Computed values

Pb2TiTaO6 (space group No. 123), under uniaxial strain of +1.6% in the [110] direction, other dimensions fixed
functional: GGA-PBE
remark: doubtful
magnetic moment: 0.06 μB/atom

Cr2AlNbSe6 (space group No. 146), -0.75% biaxial strain parallel to (0001)
functional: GGA-PBEsol
magnetic moment: 0.40 μB/atom

Mn3Ni3AsP2 (space group No. 174), -2.4% biaxial strain parallel to (0001)
functional: rev-vdW-DF2
magnetic moment: 0.73 μB/atom

MnFeCo3Ni3 (space group No. 99)
functional: GGA-PBE
magnetic moment: 1.52 μB/atom

nickel tungstate (space group No. 13), -1% biaxial strain parallel to (100)
functional: GGA-PBEsol
magnetic moment: 0.33 μB/atom

EuZnGe (space group No. 71)
functional: r2SCAN+D3(BJ)
magnetic moment: 2.33 μB/atom
measured: EuZnGe (hexagonal ZrBeSi-type, P63/mmc): saturation moment per atom 2.333 μB (single crystal, in a saturating field, 1.8 K, SQUID magnetometry)

FeIr6Au (space group No. 123)
functional: GGA-PBEsol
magnetic moment: 0.35 μB/atom

AgCuMn2Sb2 (space group No. 115)
functional: GGA-PBE
magnetic moment: 0.00 μB/atom

Mn3Co3Pt2 (space group No. 115)
functional: GGA-PBEsol
magnetic moment: 1.77 μB/atom

FeNiB (space group Amm2), +1.5% uniaxial strain along [001]
functional: GGA-PBE
magnetic moment: 0.67 μB/atom

Co2Rh (space group No. 164)
functional: LDA (VWN)
magnetic moment: 1.27 μB/atom

CoFe2VO6 (space group No. 2)
functional: r2SCAN meta-GGA
magnetic moment: 0.00 μB/atom

HfVO4 (space group No. 14)
functional: WC
magnetic moment: 0.17 μB/atom

Fe2Co2Ni (space group No. 12), 5 GPa
functional: GGA-PBE
magnetic moment: 1.80 μB/atom

cobalt aluminide (space group No. 166), -0.5% biaxial strain parallel to (0001)
functional: GGA-PBE
magnetic moment: 0.67 μB/atom

Li2CoMn3O8 (space group No. 166)
functional: r2SCAN meta-GGA
magnetic moment: 0.57 μB/atom

KTlCrO3 (space group No. 63)
functional: PBE+U
magnetic moment: 0.00 μB/atom

Y2AuNiO6 (space group No. 14)
functional: PBE+U
magnetic moment: 0.10 μB/atom

BiVAl2O6 (space group No. 146)
functional: GGA-PBE
magnetic moment: 0.20 μB/atom

VPtTe4 (space group No. 10), +3% biaxial strain parallel to (100)
functional: PBE+D3(BJ)
magnetic moment: 0.28 μB/atom

ordered ReS1.5Te0.5 (space group No. 156)
functional: PBE+D3(BJ)
magnetic moment: 0.09 μB/atom

GdIn (space group Pm-3m)
functional: GGA-PBEsol
magnetic moment: 3.58 μB/atom

ordered Mn3In0.5Ga0.5C (space group No. 225), ferromagnetic order
functional: r2SCAN meta-GGA
magnetic moment: 1.95 μB/atom

W2TaReS8 (space group No. 187), [11-20] axis strained uniaxially by -2%
functional: PBE+D3(BJ)
magnetic moment: 0.05 μB/atom

MnCoNi2 (space group No. 216)
functional: GGA-PBEsol
magnetic moment: 1.38 μB/atom

Ba2RuNbO6 (space group No. 123), [110] axis strained uniaxially by +2%
functional: WC
magnetic moment: 0.10 μB/atom

FeCo2NiB4 (space group No. 6), -1.5% biaxial strain parallel to (100)
functional: revPBE
magnetic moment: 0.04 μB/atom

vanadium dioxide (space group No. 136), fixed NbO2 cell
functional: AM05
magnetic moment: 0.33 μB/atom

CoNiB (space group No. 69), 4 GPa
functional: DFT-LDA
magnetic moment: 0.21 μB/atom

cubic SRO (space group No. 221)
functional: RPBE
magnetic moment: 0.31 μB/atom
measured: SrRuO3 (orthorhombic perovskite, Pnma): saturation moment per atom 0.28 μB

ordered CoGe0.5Si0.5 (space group No. 11)
functional: GGA-PBEsol
magnetic moment: 0.06 μB/atom

CoNiCu (space group P3m1)
functional: GGA-PBE
magnetic moment: 0.72 μB/atom